First-principles data

Co1 Fe4 Ni2 [Fmm2] by r2SCAN → lattice constant a 2.890 angstrom, lattice parameter b 3.964 angstrom, lattice parameter c 27.59 angstrom, volumetric mass density 8.400 g/cm3, mean nearest-neighbor separation 2.428 angstrom, mean interatomic distance between iron and its 8 nearest neighbouring atoms 2.456 angstrom
Ga1 In5 Se5 Te1, neutral Te on the Se site (TeSe) (site 2 of 5) in a sheet, 36 atoms/cell by HSE12 → ionisation energy 6.37 eV
Co4 In1 S8 [F-43m], neutral In on the S site (InS) (4-fold site), 26-atom cell, μi = μi(pure element) by r2SCAN → E_form 1.58 eV
Ti5InBi2 [I4/mcm], (100) surface, 10.6 Å film by PBEsol → electron work function 4.17 eV
fct CoPt by PBEsol → D(E) averaged from about 0.4 eV below to about 0.4 eV above EF 1.172 states/eV per atom, spin polarization ratio near the Fermi energy -53.84 %, maximum local spin moment 1.864 Bohr magnetons [measured: ordered moment = 1.7 μB (for Co, on a powder)]
Al1 Ta1 Ti1 W1 [F-43m] by r2SCAN → lattice constant a 6.396 angstrom
Fe4 Pd2 Pt3 [C2/m] by HSE06 (remark: doubtful: it includes the strain energy of another functional's geometry) → formation energy -0.46 eV per atom
Cu4 Ge2 S1 Se1 Te4 [Cm] by r2SCAN+SOC (remark: doubtful: it includes the strain energy of another functional's geometry) → formation energy -0.16 eV per atom